Simulation summary

Nb3Ge2Sn (space group P3m1) by DFT (PBEsol) -> atomic volume 21.1 Å³ per atom
rhombohedral CaSrO2 (space group R-3m, No. 166) by PET-OMat-S+D3(BJ) (machine-learned potential) -> atomic volume 15.4 Å³ per atom
Ti3O (space group Cmmm) by r2SCAN meta-GGA -> atomic volume 13.4 Å³ per atom [measured: Ti3O (P-31c): volume = 13.72 Å³/atom (diffraction)]
orthorhombic NbAsS (space group Immm, No. 71) by SevenNet-0 (machine-learned potential) -> atomic volume 17.7 Å³ per atom
triclinic TlAgNa2Br2Cl4 (space group P1, No. 1) by DFT-LDA -> atomic volume 25.0 Å³ per atom
SnGe2Si5 (space group Pmm2), -1.2% biaxial strain in the (100) plane by OFR2 -> atomic volume 21.7 Å³ per atom
Sr4PbO5 (space group I4) by DFT (PBEsol) -> atomic volume 16.9 Å³ per atom
tetragonal Ba4SbP (space group P4/mmm, No. 123) by GAM -> atomic volume 44.1 Å³ per atom
monoclinic RhPdBi4 (space group P2/m, No. 10) by r2SCAN meta-GGA -> atomic volume 24.9 Å³ per atom
trigonal Si7Ge9 (space group P3m1, No. 156), [0001] axis strained uniaxially by +0.8% by HSE06 hybrid DFT -> atomic volume 21.7 Å³ per atom
tetragonal Ag4LiCl5 (space group I4/m, No. 87) by SevenNet-l3i5 (machine-learned potential) -> atomic volume 21.4 Å³ per atom
Heusler MnCo2Sb (space group Fm-3m, No. 225) by PET-OMat-S (machine-learned potential) -> atomic volume 13.5 Å³ per atom
rhombohedral Pb2BaI6 (space group R-3m, No. 166) by r2SCAN+rVV10 -> atomic volume 45.2 Å³ per atom
trigonal Al4SrBaO8 (space group P-31m, No. 162) by rMS-RPBEl -> atomic volume 14.1 Å³ per atom
cubic ZnPd3 (space group Pm-3m, No. 221), (001) biaxial strain, ε = +0.75% by DFT-LDA -> atomic volume 13.9 Å³ per atom
rhombohedral Zn2Hg2MgTe5 (space group R3m, No. 160) by PBE0-1/3 -> atomic volume 32.1 Å³ per atom